{"compound": "B4P2AsSb", "space_group": "R3m", "method": "GGA-PBEsol", "a [Å]": 3.372, "unit cell dimension c [Å]": 33.14, "ρ_calc [g cm⁻³]": 4.607, "nearest-neighbor distance averaged over all atoms [Å]": 2.009, "distance from antimony to the closest atom in its first coordination shell [Å]": 2.144, "first-shell Sb bond distance (max.) [Å]": 2.263}
{"compound": "Zr3Sc3Ru2Pt4", "space_group": "I4/mmm", "method": "GGA-PBEsol", "a [Å]": 4.570, "unit cell dimension c [Å]": 19.89, "ρ_calc [g cm⁻³]": 11.12, "nearest-neighbor distance averaged over all atoms [Å]": 2.807}
{"compound": "TaIrCoAl", "space_group": "R3m", "method": "r²SCAN", "a [Å]": 4.328, "unit cell dimension c [Å]": 10.59, "ρ_calc [g cm⁻³]": 13.31, "nearest-neighbor distance averaged over all atoms [Å]": 2.647, "distance from iridium to the closest atom in its first coordination shell [Å]": 2.646, "first-shell Ir bond distance (max.) [Å]": 2.650}
{"compound": "WMoSiGe3", "space_group": "Amm2", "method": "r²SCAN", "a [Å]": 4.657, "length of lattice vector b [Å]": 4.659, "unit cell dimension c [Å]": 8.092, "ρ_calc [g cm⁻³]": 9.944, "nearest-neighbor distance averaged over all atoms [Å]": 2.639}
{"compound": "ordered Sn0.5Ge1.5C", "space_group": "P3m1", "system": "-1.6% biaxial strain parallel to (0001)", "method": "r²SCAN", "a [Å]": 3.552, "unit cell dimension c [Å]": 9.086, "ρ_calc [g cm⁻³]": 6.032, "nearest-neighbor distance averaged over all atoms [Å]": 2.040, "distance from tin to the closest atom in its first coordination shell [Å]": 2.191, "first-shell Sn bond distance (max.) [Å]": 2.191}
{"compound": "Ba3SrCa2S6", "space_group": "Cm", "method": "r²SCAN", "a [Å]": 22.57, "length of lattice vector b [Å]": 4.319, "unit cell dimension c [Å]": 7.493, "ρ_calc [g cm⁻³]": 3.722, "nearest-neighbor distance averaged over all atoms [Å]": 3.002, "β (conventional cell) [deg]": 109.4}
{"compound": "ordered Zr0.5Ti0.5As", "space_group": "R-3m", "method": "r²SCAN", "a [Å]": 3.768, "unit cell dimension c [Å]": 18.37, "ρ_calc [g cm⁻³]": 6.373, "nearest-neighbor distance averaged over all atoms [Å]": 2.633}
{"compound": "Mo2Se3Te", "space_group": "P-6m2", "method": "rVV10", "a [Å]": 3.414, "unit cell dimension c [Å]": 26.82, "ρ_calc [g cm⁻³]": 6.825, "nearest-neighbor distance averaged over all atoms [Å]": 2.620}
{"compound": "Fe2Ni3Ag", "space_group": "P4/mmm", "method": "GGA-PBEsol", "a [Å]": 2.562, "unit cell dimension c [Å]": 10.71, "ρ_calc [g cm⁻³]": 9.347, "nearest-neighbor distance averaged over all atoms [Å]": 2.470}
{"compound": "B4PAs2Sb", "space_group": "R3m", "system": "+0.5% biaxial strain parallel to (11-20)", "method": "HSE", "a [Å]": 3.426, "unit cell dimension c [Å]": 33.71, "ρ_calc [g cm⁻³]": 5.042, "nearest-neighbor distance averaged over all atoms [Å]": 2.053, "distance from phosphorus to the closest atom in its first coordination shell [Å]": 1.934, "first-shell P bond distance (max.) [Å]": 2.076}
{"compound": "HfZrZnIn", "space_group": "I4/mmm", "system": "pressure: 15 GPa", "method": "r²SCAN", "a [Å]": 4.165, "unit cell dimension c [Å]": 16.34, "ρ_calc [g cm⁻³]": 10.54, "nearest-neighbor distance averaged over all atoms [Å]": 2.823, "distance from indium to the closest atom in its first coordination shell [Å]": 2.945, "first-shell In bond distance (max.) [Å]": 3.069}
{"compound": "KGaSe2", "space_group": "C2/c", "system": "+2.4% biaxial strain in the (001) plane", "method": "r²SCAN", "a [Å]": 8.642, "length of lattice vector b [Å]": 10.97, "unit cell dimension c [Å]": 6.289, "ρ_calc [g cm⁻³]": 3.512, "nearest-neighbor distance averaged over all atoms [Å]": 2.647, "distance from potassium to the closest atom in its first coordination shell [Å]": 3.312}
{"compound": "B3As2Sb", "space_group": "Imm2", "system": "-2.4% biaxial strain parallel to (010)", "method": "r²SCAN", "a [Å]": 3.410, "length of lattice vector b [Å]": 10.57, "unit cell dimension c [Å]": 4.831, "ρ_calc [g cm⁻³]": 5.801, "nearest-neighbor distance averaged over all atoms [Å]": 2.081, "distance from boron to the closest atom in its first coordination shell [Å]": 2.060}
{"compound": "TaNO", "space_group": "C2/m", "system": "+2.4% biaxial strain in the (100) plane", "method": "r²SCAN", "a [Å]": 12.85, "length of lattice vector b [Å]": 3.950, "unit cell dimension c [Å]": 6.883, "ρ_calc [g cm⁻³]": 8.486, "nearest-neighbor distance averaged over all atoms [Å]": 1.953, "distance from nitrogen to the closest atom in its first coordination shell [Å]": 1.898, "observed": "TaNO (C2/m): a = 12.931, b = 3.874, c = 6.698 Å (powder X-ray diffraction, on the paper's own axes)"}
{"compound": "ScAgSe2", "space_group": "P-3m1", "system": "pressure: 1 GPa", "method": "GGA-PBEsol", "a [Å]": 3.839, "unit cell dimension c [Å]": 6.438, "ρ_calc [g cm⁻³]": 6.280, "nearest-neighbor distance averaged over all atoms [Å]": 2.718, "distance from silver to the closest atom in its first coordination shell [Å]": 2.783, "first-shell Ag bond distance (max.) [Å]": 2.783, "observed": "ScAgSe2 (orthorhombic, AgErSe2 type, P212121) at ambient pressure: density 5.33 g/cm³ (X-ray density)"}
{"compound": "ZnCdSn2P2As2", "space_group": "C2", "system": "+3% axial strain in the [001] direction", "method": "r²SCAN", "a [Å]": 8.381, "length of lattice vector b [Å]": 11.61, "unit cell dimension c [Å]": 6.037, "ρ_calc [g cm⁻³]": 5.083, "nearest-neighbor distance averaged over all atoms [Å]": 2.486, "distance from tin to the closest atom in its first coordination shell [Å]": 2.542}
{"compound": "VRh7", "space_group": "Fm-3m", "method": "r²SCAN", "a [Å]": 7.574, "ρ_calc [g cm⁻³]": 11.79, "nearest-neighbor distance averaged over all atoms [Å]": 2.678}
{"compound": "ScNiCu", "space_group": "Cmcm", "method": "r²SCAN", "a [Å]": 3.936, "length of lattice vector b [Å]": 8.755, "unit cell dimension c [Å]": 5.056, "ρ_calc [g cm⁻³]": 6.375, "nearest-neighbor distance averaged over all atoms [Å]": 2.503}
{"compound": "Sc6As2PSe3", "space_group": "C2/m", "system": "-1.2% uniaxial strain along [100]", "method": "r²SCAN", "a [Å]": 12.01, "length of lattice vector b [Å]": 5.436, "unit cell dimension c [Å]": 7.717, "ρ_calc [g cm⁻³]": 4.773, "nearest-neighbor distance averaged over all atoms [Å]": 2.678, "distance from phosphorus to the closest atom in its first coordination shell [Å]": 2.632}
{"compound": "Rb4HCl3", "space_group": "Cmmm", "method": "r²SCAN", "a [Å]": 9.214, "length of lattice vector b [Å]": 13.01, "unit cell dimension c [Å]": 4.601, "ρ_calc [g cm⁻³]": 2.704, "nearest-neighbor distance averaged over all atoms [Å]": 3.213, "distance from hydrogen to the closest atom in its first coordination shell [Å]": 3.167}
{"compound": "ordered CdS0.75Se0.25", "space_group": "P-4m2", "method": "r²SCAN", "a [Å]": 4.204, "unit cell dimension c [Å]": 11.87, "ρ_calc [g cm⁻³]": 4.948, "nearest-neighbor distance averaged over all atoms [Å]": 2.562}
{"compound": "Hf2Ge", "space_group": "I4/mcm", "method": "r²SCAN", "a [Å]": 6.607, "unit cell dimension c [Å]": 5.276, "ρ_calc [g cm⁻³]": 12.39, "nearest-neighbor distance averaged over all atoms [Å]": 2.763, "distance from hafnium to the closest atom in its first coordination shell [Å]": 2.825, "first-shell Hf bond distance (max.) [Å]": 3.534, "observed": "a = 6.596, c = 5.291 Å (polycrystal, X-ray powder diffraction)"}
{"compound": "cristobalite-type BPO4", "space_group": "I-4", "method": "r²SCAN", "a [Å]": 4.355, "unit cell dimension c [Å]": 6.662, "ρ_calc [g cm⁻³]": 2.781, "nearest-neighbor distance averaged over all atoms [Å]": 1.474, "distance from oxygen to the closest atom in its first coordination shell [Å]": 1.464, "first-shell O bond distance (max.) [Å]": 1.527, "observed": "a = 4.332, c = 6.64 Å (high-cristobalite type, X-ray diffraction), density 2.802 g/cm³ (high-cristobalite type, X-ray density)"}
{"compound": "VRh", "space_group": "Cmmm", "method": "r²SCAN", "a [Å]": 5.736, "length of lattice vector b [Å]": 6.692, "unit cell dimension c [Å]": 2.788, "ρ_calc [g cm⁻³]": 9.549, "nearest-neighbor distance averaged over all atoms [Å]": 2.481, "distance from vanadium to the closest atom in its first coordination shell [Å]": 2.331}